Hg2 Mg4 S3 Te3 (P1) was studied in GGA-PBEsol, where its frequency of the highest optical mode at Γ in the computed cell equals 350.5 cm⁻¹ and its ΔH_mix relative to Mg2HgTe3 (Cc) and Mg2HgS3 (Cc) equals 43.39 meV per atom.
As measured, unstrained C2 Fe1 N2 S2 (C2/m) has an ordered moment of 4.95 μB (for Fe, 10 K, neutron powder diffraction). C2 Fe1 N2 S2 (C2/m) (uniaxial [100] strain of +1.5%, laterally clamped) was studied in r²SCAN (remark: not the ground state), where its largest local spin magnetic moment μ_spin equals 3.405 μ_B.